Compound	Space group	System	Method	Result	measured
B1 InN	-	+0.75% biaxial strain parallel to (001)	RPBE	cell volume per atom 13.4 Å^3/atom	unstrained InN (P63mc): volume = 15.39 Å³/atom (diffraction)
TiCo3	I4/mmm	-	DFT-PBE	density of states within about 0.2 eV of the Fermi energy 1.243 states/eV per atom; mean Fermi speed 2.179 10⁵ m/s; spin polarization near the Fermi level -59.22 %; max. atomic spin moment ms 1.195 Bohr magnetons	-
TiSi	Cmmm	-	DFT-PBEsol	cell volume per atom 14.2 Å^3/atom	-
bct Sn	I4/mmm	-	DFT (LDA)	density of states within about 0.2 eV of the Fermi energy 0.537 states/eV per atom; mean Fermi speed 15.37 10⁵ m/s; Hill-averaged shear modulus GH 13.61 GPa; E_Hill 37.93 GPa; elastic stiffness coefficient c11 66.53 GPa; elastic stiffness coefficient c12 51.32 GPa	Sn (β (tetragonal), I41/amd): Young's modulus = 44 GPa; Sn (β, I41/amd): shear modulus = 18.4 GPa (293 K)
HfFeCoNi	Pmm2	-	MACE-MPA-0 (machine-learned potential)	lowest zone-center optical phonon frequency (negative if imaginary) 112.4 cm-1	-
SrAu2S4	I41/a	-	DFT (LDA)	me* 0.98 m_0	-
HfZrNbN3	Imm2	+0.75% biaxial strain parallel to (100)	DFT-PBE	density of states within about 0.2 eV of the Fermi energy 0.343 states/eV per atom; strain energy 2.012 meV per atom; average of the two in-plane principal stresses (tension taken as positive) 3.771 GPa	-
CaGa2P2	P63/mmc	at a pressure of 1 GPa	DFT-PBE	lattice parameter along the a axis 3.851 angstrom; unit cell dimension c 16.44 angstrom; density ρ 3.799 g/cc; average nearest-neighbor distance 2.532 angstrom; shortest P–X distance (X in the first shell) 2.437 angstrom; longest P bond length in the first coordination shell 2.437 angstrom	CaGa2P2 (hexagonal, P63/mmc) at ambient pressure: a = 3.824, c = 16.393 Å (single crystal, 200 K), density = 3.853 g/cm³ (single crystal, 200 K, X-ray density)
Zr2Ga3Al3	P-4m2	-	PET-OMAD-S (machine-learned potential)	formation energy per atom -0.50 eV atom⁻¹	-
Co4Al3Fe	Im-3m	-	DFT (LDA)	net magnetic moment μ 0.62 μB/atom	-
ScAlN2	R-3m	-	DFT-PBEsol	lowest zone-center optical phonon frequency (negative if imaginary) 167.3 cm-1	-
monoclinic Ba2BiTaO6	-	-	SevenNet-l3i5 (machine-learned potential)	formation energy per atom -2.54 eV atom⁻¹	-
Sc2InGaO6	P-3m1	+2% biaxial strain in the (0001) plane	DFT (LDA)	strain energy 11.66 meV per atom; average of the two in-plane principal stresses (tension taken as positive) 7.802 GPa	-
VSnS4	P3m1	-2.25% biaxial strain parallel to (0001)	PBE+D3(BJ)	cell volume per atom 19.2 Å^3/atom	-
BaTiO3	Amm2	-	SevenNet-0+D3(BJ) (machine-learned potential)	cell volume per atom 13.1 Å^3/atom	volume = 12.87 Å³/atom (diffraction)
Si	-	-	SCC-DFTB (tight binding)	bulk modulus B0 98 GPa	bulk modulus = 100 GPa (cubic)
Hf4InAlC2	P-6m2	-	DFT-PBE	density of states within about 0.2 eV of the Fermi energy 0.272 states/eV per atom	-
RbGaCuN2	P-4m2	+3% uniaxial strain along [001], other dimensions held	PBE+D3(BJ)+SOC	density of states within about 0.2 eV of the Fermi energy 0.785 states/eV per atom	-
In3Mn3V2O14	P31m	-	PBE+U	formation energy per atom -1.82 eV atom⁻¹	-
VWS2Se2	-	nanosheet	DFT-PBE	density of states within about 0.2 eV of the Fermi energy 0.627 states/eV per atom	-
HgCd2ZnO4	P3m1	-	DFT (r2SCAN)	theoretical bandgap 0.00 eV	-
Al5P2As3	R3m	-0.5% biaxial strain parallel to (0001)	PBE+D3(BJ)	hole effective mass mh* harmonically averaged over directions 0.297 m_0; strain energy 0.602 meV per atom; average of the two in-plane principal stresses (tension taken as positive) -0.890 GPa	-
KBe2BO3F2	R32	started as C2	PBE0@PBE	theoretical smallest valence-to-conduction band gap at the same k-point 8.837 eV	optical gap = 9.7 eV (7 K, lowest)
LiSbTe2	Fd-3m	-	DFT-PBEsol	hole effective mass mh* harmonically averaged over directions 0.393 m_0; energy relative to the ordered R-3m structure -0.398 meV per atom	-